Calculated properties

Calculations on GeSeSn2Te2 (P-3m1) with PBE yield a lowest optical phonon at the zone centre (negative if imaginary) of -57.68 cm⁻¹. With optB88-vdW, we obtain for FeLi2MnO4 (P2) (uniaxially strained by -0.75% along [010]) a largest spin moment on one atom of 3.518 μB. Calculations on SnWO5 (I4mm) with PBEsol yield a formation energy of -1.74 eV per atom. With PET-OMat-S (machine-learned potential), we obtain for Cr3GeNa3O8 (P2/m) a shear modulus (Hill average) of 64.38 GPa, a Young's modulus (Hill average) of 159.7 GPa, a Poisson's ratio (Hill average) of 0.240, a longitudinal speed of sound in a polycrystal of 6.742 km/s, a transverse speed of sound in a polycrystal of 3.941 km/s and an elastic Debye temperature of 578.7 K. With r2SCAN, we obtain for InN5Sc4 (R-3m) a calculated smallest direct gap of 1.798 eV. With PET-OMat-S (machine-learned potential), we obtain for AgFeInPd (F-43m) (at p = 4 GPa) (remark: without LO-TO splitting) a highest zone-center phonon of 177 cm⁻¹. With GLLB-SC, we obtain for Ge2SeTe (Cm) (remark: doubtful) an electron effective mass of 0.22 electron masses. In the lab, GeTe (R3m) shows a shear modulus of 23.4 GPa (ultrasonic pulse-echo time of flight) and a Young's modulus of 58.5 GPa (rhombohedral, ceramic, 300 K, derived from ultrasonic sound velocities). Calculations on α-GeTe with PBE yield a shear modulus (Hill average) of 23.98 GPa, a Young's modulus (Hill average) of 57.94 GPa, an elastic constant C11 of 88.40 GPa, an elastic constant C12 of 17.92 GPa and an elastic constant C13 of 18.63 GPa. With PBE, we obtain for Ge2HfO8Zr (Pm) a mean distance from the Ge site to its 5 nearest neighbours of 1.864 Å. With GFN1-xTB (tight binding), we obtain for Ge6SiSn5 (P31m) (+4.5% shear deformation between [1-100] and [11-20]) an energy relative to the unstrained cell of 4.435 meV/atom and a shear stress of 1.099 GPa. Experiment gives GeSe (R3m) c = 10.01 Å (powder XRD). Experiment gives GeSe (orthorhombic, Pnma) a density of 5.6 g/cm³ (298 K). With PBEsol, we obtain for rhombohedral GeSe (R3m) a lattice constant a of 3.916 Å, a lattice constant c of 9.816 Å, a density of 5.792 g/cm³, a mean distance to the nearest neighbour of 2.670 Å, a shortest distance from Ge to its first shell of neighbours of 2.670 Å and a longest distance from Ge to its first shell of neighbours of 2.923 Å. With PET-OMat-S (machine-learned potential), we obtain for PtNiGeSi (Pmn21) (+2.25% shear strain between [100] and [010]) an energy relative to the unstrained cell of 1.507 meV/atom and a shear stress of 1.483 GPa.